WTiS3Se, two-dimensional structure
functional: HSE03
calculated energy band gap: 0.00 eV

tetragonal HfSiO4 (hafnium silicate) (space group I-4m2)
functional: GLLB-SC
calculated energy band gap: 6.99 eV
experiment: HfSiO4 (amorphous): band gap 6.0 eV

cubic Sr2InTaO6 (space group Fm-3m)
functional: PBEsol
calculated energy band gap: 4.26 eV
experiment: Sr2InTaO6 (P21/c): band gap 3.84 eV (powder, diffuse reflectance)

tetragonal sodium niobate (space group P4/mbm), (110)-plane biaxial strain: -1%
functional: PBE
calculated energy band gap: 1.68 eV
experiment: unstrained NaNbO3 (Pbcm): band gap 3.4 eV (photoconductivity)